## orthorhombic As, two-dimensional (2D) nanosheet, 5 monolayers
LDA results
cleavage energy: 0.44 J/m²

## Cd₂HgSeTe₂ (11-20) surface in P3m1, film thickness 4.5 Å
r2SCAN results
surface energy: 0.19 J/m²

## Sn₂GeSi₂CN₈ in Pm
LDA results
computed band gap: 1.22 eV

## Zr2Au in I4/mmm
r2SCAN results
density of states within about 0.2 eV of the Fermi level: 0.447 states/eV per atom
mean Fermi velocity: 4.499 10⁵ m/s

## PtNi₃Al₄ in Cmmm
MACE-MPA-0 (machine-learned potential) results
shear modulus (Hill average): 52.89 GPa
Young's modulus (Hill average): 144.4 GPa
Poisson's ratio (Hill average): 0.365
longitudinal speed of sound in a polycrystal: 5.627 km/s
transverse speed of sound in a polycrystal: 2.597 km/s
elastic Debye temperature: 373.5 K

## PbSnS₂ in P2₁/m, two-dimensional (2D) nanosheet, 2 monolayers
PBE results
ionization potential: 3.78 eV

## ZnGeN₂ (010) surface in P2₁/c, film thickness 6.4 Å
PBEsol results
ionization potential: 5.87 eV

## white tin (Sn)
PBE results
lattice constant a: 5.932 Å
lattice constant c: 3.229 Å
experiment: a = 5.83 Å (body-centred tetragonal, 298 K)

## L12 Ni3Pd in Pm-3m
PBEsol results
bulk modulus: 217 GPa

## Al₄AsP₃ in P-43m
PBEsol results
hole mass (harmonic mean over directions): 0.309 m_e
shear modulus (Hill average): 44.33 GPa
Young's modulus (Hill average): 112.9 GPa
highest zone-centre vibration of the computed cell: 423.9 cm⁻¹
energy of mixing from AlP and AlAs in the F-43m structure: 5.386 meV/atom
Poisson's ratio (Hill average): 0.274

## Pt4GeSi3 in P21/m, Ag substituting for Pt (next to 2 Ge, 4 Pt and 4 Si), 12.5% Ag
PBE results
density of states within about 0.4 eV of the Fermi level: 0.291 states/eV per atom

## pyrite FeS₂ in Pa-3, phosphorus substituting for sulfur (P_S), 12.5% P substitution
PBE+U results
computed gap between filled and empty levels: 0.000 eV

## TaNbC₂ in Pmma
r2SCAN results
density of states within about 0.4 eV of the Fermi level: 0.363 states/eV per atom

## 3R-MoTe2 in R3m, sheet, 1 layer
LDA results
computed smallest direct gap: 1.245 eV
experiment: bulk MoTe2 (P63/mmc): smallest direct gap = 1.03 eV (room-temperature photoluminescence)

## vacancy-ordered double perovskite Cs2SnBr6 in Fm-3m, Se substituting for Br, 16.7% Se
revPBE+D3(BJ) results
net spin moment of the cell: 1 μB
largest spin moment on one atom: 0.478 μB

## La3YAs4 in I4/mmm
PBE results
density of states within about 0.4 eV of the Fermi level: 0.139 states/eV per atom

## Li₂PtSb (110) surface in F-43m, film thickness 9.0 Å
r2SCAN results
computed band gap: 0.00 eV

## WVS₂Se₂ in P-6m2, antimony substituting for sulfur (Sb_S), 1/8 substitution
LDA results
density of states within about 0.4 eV of the Fermi level: 0.533 states/eV per atom
spin polarisation near the Fermi level: -1.33 %
net spin moment of the cell: 0.410 μB
largest spin moment on one atom: 0.110 μB

## FeVO₃ in R3c
r2SCAN results
remark: doubtful
net moment: 1.16 μB per atom
experiment: FeVO3 (phase not stated): saturation moment per atom = 0.03 μB (4.2 K, at 11 kG, weak net moment, vibrating coil magnetometer)

## HfZrN₂ (010) surface in C2/m, film thickness 6.4 Å
PBEsol results
work function: 3.27 eV

## Na2Te in Fm-3m
LDA results
volume: 30.0 Å³ per atom
experiment: volume = 32.60 Å³/atom (diffraction)

## FeB-type HfSi in Pnma
PBEsol results
lattice constant a: 6.825 Å
lattice constant b: 3.759 Å
lattice constant c: 5.201 Å
density: 10.28 g/cm³
mean distance to the nearest neighbour: 2.567 Å
shortest distance between two atoms: 2.449 Å
experiment: a = 6.889, b = 3.772, c = 5.223 Å (diffraction, on the paper's own axes), density = 10.28 g/cm³ (X-ray)

## zinc-blende CuCl in F-43m, (110) surface, 11.2 Å film
PBEsol results
electron affinity: 3.94 eV

## 6H-ZnS in P6₃mc, aluminum substituting for zinc (Al_Zn) (site 2 of 3), 1/18 substitution
PET-OMat-S (machine-learned potential) results
substitution energy: 0.16 eV